Computed values

Al2NAs in P3m1, trigonal was studied in GGA-PBE, where its atomic volume equals 16.3 Å³ per atom.
Within EAM (force field), C15 ZrMo2 (+0.8% axial strain in the [110] direction) is found to have an atomic volume of 18.1 Å³ per atom. As measured, unstrained ZrMo2 (Fd-3m) has a volume of 17.92 Å³/atom (diffraction).
Ti7C3N4 in I4mm, tetragonal (at 4.5 gigapascals) was studied in PET-MAD-S 1.6 (machine-learned potential), where its atomic volume equals 9.7 Å³ per atom.
antifluorite potassium telluride (at 1 gigapascals) was studied in PET-OMAD-S (machine-learned potential), where its atomic volume equals 41.4 Å³ per atom. When K2Te (Fm-3m) at ambient pressure is measured, the volume is 46.50 Å³/atom (diffraction).
Within rigid-ion Morse (force field), TiSiO4 in Cmmm (-1.5% biaxial strain in the (010) plane) is found to have an atomic volume of 9.2 Å³ per atom.
β-TaNO (-3.6% axial strain in the [001] direction) was studied in GGA-PBE, where its atomic volume equals 10.7 Å³ per atom. In experiments on unstrained TaNO (P21/c), the volume is 10.66 Å³/atom (diffraction).
Within GGA-PBE, Li4AgF5 in R-3m, rhombohedral is found to have an atomic volume of 9.6 Å³ per atom.
Within r²SCAN, Pb2SiC in Cm, monoclinic is found to have an atomic volume of 23.7 Å³ per atom.
Sc2InAl3N6 in Cm, monoclinic ((001) in-plane biaxial strain of -3%) was studied in PET-OMat-S (machine-learned potential), where its atomic volume equals 10.2 Å³ per atom.
HfGa2 in P6/mmm, hexagonal was studied in MACE-MPA-0 (machine-learned potential), where its atomic volume equals 17.1 Å³ per atom. In experiments on HfGa2 (I41/amd), the volume is 17.36 Å³/atom (diffraction).
Ba2SrHf3O9 in P4/mmm, tetragonal was studied in SevenNet-0 (machine-learned potential), where its atomic volume equals 14.6 Å³ per atom.
ordered In0.5Al0.5N in R3m, rhombohedral (-0.8% axial strain in the [0001] direction) was studied in PET-OMAD-S (machine-learned potential), where its atomic volume equals 12.9 Å³ per atom.
Within r²SCAN, TaZrCu in I4mm, tetragonal is found to have an atomic volume of 17.4 Å³ per atom.
Within GGA-PBEsol, Ga2AlPAs2 in Cm is found to have an atomic volume of 21.9 Å³ per atom.
Within LDA, In2GaPAs2 in Imm2 is found to have an atomic volume of 24.9 Å³ per atom.
Within PET-OMat-S (machine-learned potential), Pt3NiSi4 in Pm, monoclinic is found to have an atomic volume of 14.5 Å³ per atom.
Within GGA-PBE, VNbO4 in P-4m2, tetragonal is found to have an atomic volume of 10.3 Å³ per atom.
Within GGA-PBEsol, ordered Hg0.5Zn0.5S0.625Se0.375 in Cm, monoclinic (+2% axial strain in the [100] direction) is found to have an atomic volume of 23.5 Å³ per atom.
Mg2Mn3O8 in C2/m was studied in GGA-PBEsol, where its atomic volume equals 10.0 Å³ per atom.
TaNb2P3 in P-6m2, hexagonal was studied in LDA, where its atomic volume equals 15.3 Å³ per atom.
NiTi2 in Fm-3m was studied in EAM (force field), where its atomic volume equals 17.8 Å³ per atom. As measured, NiTi2 (Fd-3m) has a volume of 14.94 Å³/atom (diffraction).
Within GFN1-xTB (tight binding), B5NP4 in Cm, monoclinic (-2% axial strain in the [010] direction) is found to have an atomic volume of 10.5 Å³ per atom.
Ga5InSb6 in P3m1 was studied in r²SCAN, where its atomic volume equals 29.9 Å³ per atom.
NbMoIr6 in P-6m2 was studied in r²SCAN, where its atomic volume equals 14.7 Å³ per atom.